compound & symmetry & case & experiment & method & remark & result \\
\hline
ordered Sc0.6In0.4N & No. 12 & - & - & PET-MAD-S 1.6 (machine-learned potential) & - & volume per atom 11.8 Å3/atom \\
Hf3Ge2 & P4/mbm & (100) surface, 7.1 Å film & - & LDA & - & density of states N(E) averaged over approximately EF ± 0.2 eV 1.056 states/eV per atom \\
Cd3S5TeZn3 & No. 156 & Al replacing Zn (Al_Zn) (site 1 of 3), 1 in 9 & - & PBEsol & - & cell length a 4.026 angstrom; lattice parameter c 20.06 angstrom; average nearest-neighbor distance at the 4-coordinate dopant site 2.333 angstrom; relative change in mean atomic volume 1.387 % \\
ordered Hf0.25Ti0.75O2 & No. 21 & neutral Ti monovacancy (V_Ti) (site 2 of 2), 36-atom cell & - & WC & - & net spin magnetic moment per cell 4 μ_B; maximum site-projected spin moment 1.062 μ_B \\
PZT 50/50 & No. 38 & - & - & PBEsol & - & volume per atom 13.5 Å3/atom \\
ordered CdSe0.5Te0.5 & No. 160 & (11-20) face, 8.9 Å film & - & PBE & doubtful: it includes the strain energy of another functional's geometry & specific surface energy 0.19 J/m^2 \\
ordered In0.5Ga0.5N & No. 8 & neutral Ga monovacancy (V_Ga) (site 1 of 3), 36-atom cell & - & PBEsol & - & average outward movement of the atoms coordinating the defect site 0.281 angstrom; maximum atomic displacement in the host lattice 0.327 angstrom \\
MgCdTiSnO6 & R3 & - & - & MACE-MPA-0+D3(BJ) (machine-learned potential) & - & incompressibility 159 GPa \\
barium hafnium tantalum oxide Ba2HfTaO6 & No. 123 & P replacing O (P_O) (next to 1 Hf and 1 Ta), 1 in 18 & - & PBE & - & cell length a 4.164 angstrom; lattice parameter c 8.707 angstrom; average nearest-neighbor distance at the 2-coordinate dopant site 2.350 angstrom; relative change in mean atomic volume 4.618 % \\
Cr2MnO4 & I41/amd & - & Cr2MnO4 (Fd-3m): band gap 2.5 eV (single crystal, 10 K, optical conductivity onset from reflectivity) & HSE06 & - & computed largest Eg near the Fermi energy 3.700 eV; computed electronic gap between occupied and empty levels 3.700 eV; maximum site-projected spin moment 4.455 μ_B \\
gallium phosphide & - & (110) face, 13.5 Å film & ionisation energy 6.01 eV ((110) face) & PBEsol & - & ionization energy 5.29 eV \\
Hf4Zr2C5N & Cm & - & - & PET-OMat-S (machine-learned potential) & - & aggregate shear-wave velocity VS 4.009 km/s; ΘD (elastic) 566.9 K \\